Crystal, Symmetry, System, Method, Volume [Å³ per atom], experiment
L12 TaCo3, No. 221, -, PET-OMat-S (machine-learned potential), 12.0, volume = 12.36 Å³/atom (diffraction)
cristobalite-type boron orthophosphate, -, "biaxial ε∥ = -1.6%, (001) plane", MACE-MPA-0+D3(BJ) (machine-learned potential), 10.4, unstrained BPO4 (I-4): volume = 10.38 Å³/atom (diffraction)
HfTaO4, No. 123, -, SevenNet-0 (machine-learned potential), 10.7, -
MnCoCuPb, F-43m, -, MACE-MPA-0 (machine-learned potential), 15.2, -
NaNbSeS, No. 187, -, DFT-LDA, 18.2, -
ErTbTi2Fe22, No. 8, -, DFT (PBE), 12.9, -
zirconium nitride iodide, No. 166, "biaxial ε∥ = -1.5%, (0001) plane", r²SCAN+rVV10, 20.6, -
AuNiSn2, No. 156, -, DFT (PBEsol), 19.5, -
ordered HgSe0.5S0.5, No. 115, "biaxial ε∥ = -3.6%, (100) plane", DFT-LDA, 25.6, -
CaFe4O8, No. 166, -, PET-OMat-S (machine-learned potential), 12.1, -
Al4ZrC4, P-3m1, -, DFT (PBE), 11.9, -
geikielite (magnesium titanium trioxide), No. 148, "biaxial ε∥ = -2%, (0001) plane", DFT (PBE), 10.2, unstrained MgTiO3 (R-3): volume = 10.25 Å³/atom (diffraction)
Cu2TeSe, P3m1, -, DFT (PBE), 22.6, -
Y4GaN5, No. 166, -, MACE-MPA-0 (machine-learned potential), 13.7, -
chromic anhydride, No. 40, "biaxial ε∥ = -1.2%, (001) plane", PET-OMat-S+D3(BJ) (machine-learned potential), 14.4, unstrained CrO3 (Ama2): volume = 14.71 Å³/atom (diffraction)
MoSiC2, No. 156, +3% [0001] uniaxial strain, r2SCAN meta-GGA, 11.8, -
WTiO4, No. 31, at 2 GPa, vdW-DF-cx, 10.7, -
cubic perovskite YAlO3, Pm-3m, at 15 GPa, SevenNet-0+D3(BJ) (machine-learned potential), 9.5, YAlO3 (P63/mmc) at ambient pressure: volume = 12.34 Å³/atom (diffraction)
hexagonal close-packed samarium metal, -, -, PET-OMat-S (machine-learned potential), 34.3, volume = 33.79 Å³/atom (diffraction)
pseudobrookite iron(III) titanate, -, "biaxial ε∥ = -1.5%, (100) plane", DFT (PBEsol), 11.1, unstrained Fe2TiO5 (Cmcm): volume = 11.32 Å³/atom (diffraction)
chalcopyrite magnesium silicon nitride, -, -, r2SCAN meta-GGA, 10.6, -
Ga3NAs2, I-4m2, -, DFT (PBE), 19.2, -
ordered RbO3Br0.5Cl0.5, No. 8, -, SevenNet-l3i5 (machine-learned potential), 19.7, -
Ca2H3NO6, P-62m, -, r2SCAN meta-GGA, 9.6, -